DFT results

Compound & Space group & Case & expt. & Theory & Remark & Result \\
\hline
Mg4SSe3 & #25 & - & - & r²SCAN & - & Debye temperature Θ_D from the average sound velocity 283.0 K \\
ZrSi2 & Cmcm & at 5 GPa & ZrSi2 (Cmcm): a = 3.697, b = 14.74, c = 3.666 Å (powder, Debye-Scherrer X-ray diffraction, on the paper's own axes); ZrSi2 (orthorhombic, Cmcm) at ambient pressure: density 4880 kg/m³ & r²SCAN & - & a-axis length 3.651 Å; unit-cell edge length b 14.60 Å; cell length c 3.634 Å; mass density 5.053 g cm⁻³; mean NN distance 2.547 Å; shortest Zr nearest-neighbour distance 2.689 Å \\
ScFe2Ga4 & #139 & - & - & LDA & - & density of electronic states g(E) within roughly 0.2 eV on either side of the Fermi level 0.632 states/eV per atom; electron spin polarization in an energy window around E_F -11.29 %; highest spin moment of any atom 1.710 Bohr magnetons \\
Fe2Co5 & #166 & on the lattice of Ru2Co5 & - & PBEsol+DMFT & - & largest screened d-shell local moment in the paramagnetic phase 1.957 Bohr magnetons; largest unscreened (instantaneous) d-shell local moment 2.492 Bohr magnetons; quasiparticle mass enhancement factor m*/m_b 3.286 \\
Li5RuO4 & #12 & - & - & PBEsol+SOC & - & highest spin moment of any atom 2.134 Bohr magnetons; largest orbital moment magnitude on any atom 0.096 Bohr magnetons \\
Sc10Bi5Sb3Te2 & Amm2 & - & - & PBEsol & - & atomic volume 25.3 A^3/atom \\
Cd2SnS3 & Immm & - & - & r²SCAN & - & atomic volume 21.7 A^3/atom \\
CuAu2Sn4 & #166 & - & - & HSE06 & doubtful: it includes the strain energy of another functional's geometry & ΔE_f -0.06 eV per atom \\
ilmenite CdSnO3 & - & - & - & PBEsol & - & electron effective mass 0.17 m_e \\
V2PdAuNi8 & #115 & - & - & MACE-MPA-0 (machine-learned potential) & - & G_H 89.19 GPa; Young's modulus (Voigt–Reuss–Hill average) 234.6 GPa; single-crystal elastic constant C11 339.4 GPa; single-crystal elastic constant C12 136.5 GPa; single-crystal elastic constant C13 161.1 GPa; single-crystal elastic constant C33 309.3 GPa \\
CdHg3Zn3Te7 & R3m & -1.2% biaxial strain in the (0001) plane & - & SG4 & - & energy difference ΔE with respect to the unstrained lattice 2.399 meV/atom; average in-plane normal stress (+ tensile, − compressive) -0.960 GPa \\
FeSn2C6P6 & #162 & - & - & r2SCAN+rVV10 & - & calculated energy gap 0.60 eV \\
CrNiGe & P63/mmc & - & - & PBEsol & not the ground state & ΔE_f -0.17 eV per atom \\
Ni4SiGe3 & Pm & +1.5% biaxial strain in the (010) plane & - & PBEsol & - & density of electronic states g(E) within roughly 0.2 eV on either side of the Fermi level 0.285 states/eV per atom; average in-plane normal stress (+ tensile, − compressive) 2.365 GPa \\
Fe4CoZn5 & #123 & - & - & PBEsol & - & magnetic moment 1.00 μ_B/atom \\
C7H7BrN2S & #2 & at 3 GPa & C7H7BrN2S (P-1) at ambient pressure: volume 11.90 Å³/atom (100 K, diffraction) & r2SCAN+D3(BJ) & doubtful: the cell isn't fully relaxed & atomic volume 10.0 A^3/atom \\